Sc3Al2InN6 (P1), Cm order by PET-OMAD-S (machine-learned potential) => mean atomic volume 10.5 Å³/atom
alpha-bismuth ferrite by PBE => mean atomic volume 12.8 Å³/atom; vs experimental value: volume = 12.40 Å³/atom (10 K, diffraction)
Pb3S2Se (Immm) by PBEsol => mean atomic volume 26.6 Å³/atom
ordered Hf0.5Zr0.5O2 (Pc), +1% uniaxial strain parallel to [100] by MACE-MPA-0+D3(BJ) (machine-learned potential) => mean atomic volume 11.9 Å³/atom
La4Y2O9 (C2/m), -0.8% biaxial strain in the (001) plane by PBE => mean atomic volume 15.7 Å³/atom
InGaSTe (Pm) by MACE-MPA-0 (machine-learned potential) => mean atomic volume 31.0 Å³/atom
ScInO3 (P3m1), biaxial ε_∥ = +2.4%, (11-20) plane by MACE-MPA-0 (machine-learned potential) => mean atomic volume 12.6 Å³/atom
W5TiN6 (P-31m) by r²SCAN => mean atomic volume 10.0 Å³/atom
Ti3V2CN4 (R-3m) by LDA => mean atomic volume 8.8 Å³/atom
ordered PtIn1.5Ga0.5 (P-4m2), +2% uniaxial strain parallel to [100] by LDA => mean atomic volume 20.2 Å³/atom
calcium (I4/mmm) by PET-MAD-S 1.6 (machine-learned potential) (remark: doubtful) => mean atomic volume 42.8 Å³/atom; vs experimental value: Ca (Fm-3m): volume = 43.34 Å³/atom (diffraction)
2H-tungsten disulfide (P63/mmc) by rev-vdW-DF2 => mean atomic volume 18.0 Å³/atom; vs experimental value: volume = 17.68 Å³/atom (diffraction)